First-principles data

Ag3AuIn8 (Ibam)
functional: r²SCAN
electronic DOS in a window of about ±0.4 eV centered on the Fermi energy: 0.346 states/eV per atom

K2NaNbO4 (I-4), (100) surface, 14.3 Å film
functional: HSE
remark: doubtful: it includes the strain energy of another functional's geometry
γ_surf: 0.42 J/m^2

Sc2Cd (Fmmm)
functional: DFT-LDA
computed E_gap: 0.00 eV

(100) YZn4Ga2 surface (Cmmm), 10.1-Å-thick slab
functional: GGA-PBEsol
computed E_gap: 0.00 eV

zircon lutetium orthovanadate, Sc atom occupying a Lu lattice site, 1 of 8 replaced
functional: HSE
computed largest energy gap near the Fermi level: 4.432 eV
computed E_LUMO − E_HOMO: 4.432 eV
experiment: undoped LuVO4 (I41/amd): band gap = 3.87 eV (luminescence excitation spectra)

TiCu4 (Pnma), (001) surface, 19.2 Å film
functional: PET-OMAD-S (machine-learned potential)
γ_surf: 2.06 J/m^2

MnRh2Ga (P4/mmm), Al atom occupying a Ga lattice site, 1 of 8 replaced
functional: r²SCAN
electronic DOS in a window of about ±0.4 eV centered on the Fermi energy: 0.472 states/eV per atom
spin polarization near the Fermi level: 44.20 %
net spin magnetisation per cell: 35.6 μ_B
maximum site-projected spin moment: 3.931 μ_B

AuSn3Sb2 (I4/mmm), Mg atom occupying a Sn lattice site (next to 4 Au and 2 Sb), 1 of 15 replaced
functional: r2SCAN+SOC
electronic DOS in a window of about ±0.4 eV centered on the Fermi energy: 0.432 states/eV per atom

(11-20) RbZnP surface (P6_3/mmc), 8.1-Å-thick slab
functional: HSE
computed minimum direct energy gap: 1.949 eV

Fe3Ni4 (Immm)
functional: PET-OMat-S (machine-learned potential)
compression modulus: 178 GPa

BeH2 (I-42d), (110) surface, 13.9 Å film
functional: HSE
γ_surf: 0.92 J/m^2

(010) WPt3Ni surface (C2/c), 13.7-Å-thick slab
functional: HSE
remark: doubtful: it includes the strain energy of another functional's geometry
γ_surf: 2.43 J/m^2

(100) LaCuAuGe2 surface (I-4m2), 6.4-Å-thick slab
functional: SevenNet-0 (machine-learned potential)
γ_surf: 0.79 J/m^2

Y2Ag2SeSTe2 (Cm)
functional: GGA-PBEsol
cell volume per atom: 25.4 Å³ per atom

InSb3STe5 (Cm), sheet, 2 layers
functional: r2SCAN+D3(BJ)
cleaving energy: 0.33 J/m^2

Au3In4Sb2 (P3m1), neutral Sb vacancy (10-fold site), 36-atom cell
functional: r²SCAN
electronic DOS in a window of about ±0.4 eV centered on the Fermi energy: 0.351 states/eV per atom

(100) V4Ru4Ir5 surface (I4/m), 14.5-Å-thick slab
functional: HSE12s
remark: doubtful: it includes the strain energy of another functional's geometry
γ_surf: 3.51 J/m^2

CaRh6Ge3Sb (P-6m2), In atom occupying a Ge lattice site, 1 of 9 replaced
functional: GGA-PBEsol
electronic DOS in a window of about ±0.4 eV centered on the Fermi energy: 0.420 states/eV per atom

(100) PbSn4S5 surface (I4), 18.3-Å-thick slab
functional: MS1
E_vac − E_CBM: 3.37 eV

Cd3ZnSTe3 (Amm2), neutral Zn on the S site, 32-site supercell, all Δμ = 0 relative to the elemental phases
functional: SOGGA
remark: doubtful: it includes the strain energy of another functional's geometry
E_f: 3.00 eV

(101) La4YGa5 surface (P4/mmm), 14.4-Å-thick slab
functional: GGA-PBEsol
work function Φ: 3.35 eV

Sc4PtNi3 (R-3m)
functional: HSE12s
electronic DOS in a window of about ±0.2 eV centered on the Fermi energy: 0.533 states/eV per atom

(110) RhPtPd2Ga2 surface (Pmc2_1), 7.2-Å-thick slab
functional: r2SCAN+SOC
electronic DOS in a window of about ±0.2 eV centered on the Fermi energy: 0.555 states/eV per atom

Nb12SeS3 (Fm-3)
functional: r²SCAN
remark: doubtful: the cell and its end members may not have kept one structure
mixing energy relative to Nb3S and Nb3Se in the Pm-3n structure: 3.274 meV per atom